| Compound | Space group | System | experiment | Theory | Result |
|---|---|---|---|---|---|
| Pd2Lu2Li2SiGe | R3m | 1 + 1 superlattice | - | HSE06 | effective mass of electrons 0.32 m_e |
| hexagonal NbB2 | - | - | Debye temperature = 846 K (polycrystal, calorimetric, low-temperature specific heat) | PBEsol | C33 462.8 GPa; C44 234.3 GPa; Poisson's ratio νH in the Hill approximation 0.211; aggregate compressional wave velocity VP 9.213 km/s; speed of sound (shear waves, polycrystal) 5.578 km/s; Debye temperature from elastic constants 879.2 K |
| Bi2HgZnSr2Na2 | P-4m2 | 2 + 2 superlattice | - | PBEsol | formation energy per atom -0.51 eV atom⁻¹ |
| Si4N4SO | Cm | - | - | MGGAC | effective mass of electrons 0.76 m_e |